DFT results

IrCo3Ni in R3m
functional: MACE-MPA-0 (machine-learned potential)
E_form: 0.1 eV atom⁻¹

La2Ni2Sn in P4/mbm
functional: r2SCAN meta-GGA
E_form: -0.5 eV atom⁻¹

Cd3SbBr3 in Pm-3m
functional: GGA-PBEsol
E_form: -0.6 eV atom⁻¹

PdAg4Zn5 in P4/mmm
functional: r2SCAN+SOC
E_form: -0.1 eV atom⁻¹

TiVNi2Si4 in I4/mmm
functional: MACE-MPA-0 (machine-learned potential)
E_form: -0.5 eV atom⁻¹

Ag4AlGa in Pmc2_1
functional: GGA-PBEsol
E_form: -0.1 eV atom⁻¹

Ti2Mo2Ru in I4/mmm
functional: r2SCAN meta-GGA
E_form: -0.5 eV atom⁻¹

ZnCdSb2Te4Cl2 in C2/m
functional: PET-MAD-S 1.6 (machine-learned potential)
E_form: -0.5 eV atom⁻¹

Mg2CoRhSi in Pmc2_1
functional: OFR2
remark: doubtful: it includes the strain energy of another functional's geometry
E_form: -0.4 eV atom⁻¹

AlSiTe in R-3m, atomically thin sheet, 1 layer
functional: DFT-LDA
remark: doubtful: it includes the strain energy of another functional's geometry
E_form: -0.2 eV atom⁻¹

Ge2SnClF7 in Cm
functional: r2SCAN+rVV10
E_form: -2.2 eV atom⁻¹

Au12InSi in R-3
functional: PET-OMAD-S (machine-learned potential)
E_form: 0.0 eV atom⁻¹

In5P2Sb3 in Immm
functional: SevenNet-l3i5 (machine-learned potential)
E_form: 0.0 eV atom⁻¹

Co2AgAl in P3m1
functional: HSE06 hybrid DFT
remark: doubtful: it includes the strain energy of another functional's geometry
E_form: 0.0 eV atom⁻¹

ScCo2 in P6_3/mmc
functional: GGA-PBEsol
E_form: -0.4 eV atom⁻¹
measured: ScCo2 (Fd-3m): formation enthalpy = -97.5 kJ/mol (give or take 0.022, by direct synthesis calorimetry)

Zr2TiRe8Al in P3m1
functional: MACE-MPA-0 (machine-learned potential)
E_form: -0.2 eV atom⁻¹

Ta4Ru3RhGa2Al2 in Imm2
functional: HSE06 hybrid DFT
E_form: -0.5 eV atom⁻¹

V4CoRu3 in Im-3m
functional: r2SCAN meta-GGA
E_form: -0.3 eV atom⁻¹

BaAgCuSeS in C2/m
functional: r2SCAN meta-GGA
E_form: -1.0 eV atom⁻¹

NiPd5C2 in C2
functional: BEEF-vdW
remark: doubtful: it includes the strain energy of another functional's geometry
E_form: 0.2 eV atom⁻¹

Cs3F2Cl in P-3m1
functional: TM
remark: doubtful: it includes the strain energy of another functional's geometry
E_form: -2.5 eV atom⁻¹

Sr3CaIr2Rh6 in R3m
functional: PET-OMAD-S (machine-learned potential)
E_form: -0.2 eV atom⁻¹

SnGe3Pb3C3 in R3m
functional: DFT-LDA
remark: doubtful: it includes the strain energy of another functional's geometry
E_form: 1.1 eV atom⁻¹

InGaAl2B2As6 in Pm
functional: TM
remark: doubtful: it includes the strain energy of another functional's geometry
E_form: 0.0 eV atom⁻¹